orthorhombic W₃Ge₂Si₄ in Fmm2, orthorhombic, (0 1 0) surface, 13.9 Å thin film
functional: PBEsol
density of electronic states g(E) within roughly 0.2 eV on either side of the Fermi level: 0.537 states/eV per atom

hexagonal InAl₃ in P6₃/mmc, hexagonal, (0001) surface, 5.1 Å thin film
functional: RPBE
work function Φ: 3.7 eV

In3NPAs in Cm, (010) surface, 4.0 Å film
functional: PBE
IP: 5.3 eV

trigonal SnO₂ in P3₂21, trigonal, (0001) surface, 10.4 Å thin film
functional: PBEsol+D3
remark: doubtful: it includes the strain energy of another functional's geometry
surface energy γ: 0.7 J m⁻²

1T-HfSe₂ in P-3m1, trigonal, freestanding sheet, 2 ML
functional: LDA (VWN)
computed E_gap: 0.3 eV
measured: bulk HfSe2 (CdI2-type layered hexagonal, P-3m1): band gap = 1.22 eV (single crystal, 300 K, optical absorption)

cubic Fe in Fm-3m, cubic, (0 0 1) surface, 13.6 Å thin film
functional: PBEsol
remark: doubtful
density of electronic states g(E) within roughly 0.2 eV on either side of the Fermi level: 1.873 states/eV per atom

La3Ag4Sn4 in Immm
functional: PBEsol
density of electronic states g(E) within roughly 0.4 eV on either side of the Fermi level: 0.303 states/eV per atom

TiSiO4 in Cmmm, (100) surface, 12.5 Å film
functional: PBEsol+U
CBM depth below vacuum: 6.1 eV

ZrNb2CN2 in I4/mmm, neutral Nb vacancy, 30-atom cell
functional: PBEsol
average outward displacement of the defect's nearest neighbors: 0.084 angstrom
largest atomic shift in the host crystal: 0.177 angstrom

trigonal GeSe₂ in P-3m1, trigonal, substitutional P impurity at the Se site, 25% P-doped
functional: r²SCAN+rVV10
density of electronic states g(E) within roughly 0.4 eV on either side of the Fermi level: 0.267 states/eV per atom

alpha-Ga2O3 in R-3c
functional: SevenNet-0 (machine-learned potential)
cell volume per atom: 10 Å³ per atom
measured: Ga2O3 (C2/m): volume = 10.44 Å³/atom (273 K, diffraction)

trigonal VSe₂ in P-3m1, trigonal, freestanding sheet, 4 ML
functional: HSE03
remark: not the ground state; doubtful: this k-mesh is coarse for a metal
work function Φ: 5.3 eV
measured: VSe2 (P-3m1): work function = 5 eV (film, 1 layer, 300 K, synchrotron photoemission)

monoclinic MgCu₂SnSe₄ in C2/m, monoclinic, (1 0 0) surface, 6.3 Å thin film
functional: PBEsol
computed E_gap: 0.0 eV

hexagonal BaNbO₃ in P6₃/mmc, hexagonal, substitutional Cs impurity at the Ba site (site 1 of 2), 1-in-6 replacement
functional: AM05
ΔE_sub: 2.1 eV

monoclinic Ti₃TaNbRu₅ in Pm, monoclinic
functional: rSCAN
density of electronic states g(E) within roughly 0.4 eV on either side of the Fermi level: 0.836 states/eV per atom

Ag5Pb2O6 in P-31m, neutral Pb-on-Ag antisite (3-fold site), 26-atom cell
functional: r²SCAN
density of electronic states g(E) within roughly 0.4 eV on either side of the Fermi level: 0.151 states/eV per atom

Si, (1 1 1) surface, film thickness: 15.7 Å, termination: H
functional: PBE
computed direct band gap: 1.597 eV
measured: bulk Si (Fd-3m): smallest direct gap = 3.4 eV (300 K)

Pt3Rh in Pm-3m
functional: PBEsol
cell volume per atom: 15 Å³ per atom

tetragonal InGa₃Sb₄ in P-4m2, tetragonal, neutral antisite Ga on the In sublattice, 32-atom supercell, referenced to the pure elements
functional: MACE-MPA-0 (machine-learned potential)
E_form: -0.1 eV

SrPbCl₄, slab cut parallel to the (11-20) plane, ~8 Å slab cut parallel to {110} of the cubic parent structure, with Ca occupying the outermost Pb sites
functional: r²SCAN
computed E_gap: 4.5 eV

KNaTeO3 in P3
functional: MACE-MPA-0 (machine-learned potential)
formation energy from the elements: -1.6 eV atom⁻¹

L12 TaIr₃ in Pm-3m, cubic, neutral C interstitial, Ir-rich case, periodic cell with 32 atoms
functional: revTPSS
remark: doubtful: it includes the strain energy of another functional's geometry
E_form: 2.0 eV

hexagonal W₂SSe₃ in P-6m2, hexagonal, neutral antisite Se on the W sublattice (site 1 of 3), 36 atoms per supercell
functional: GFN1-xTB (tight binding)
computed highest occupied to lowest unoccupied eigenvalue gap: 0.000 eV

Cs3HF2 in Immm
functional: LDA
compression modulus: 25 GPa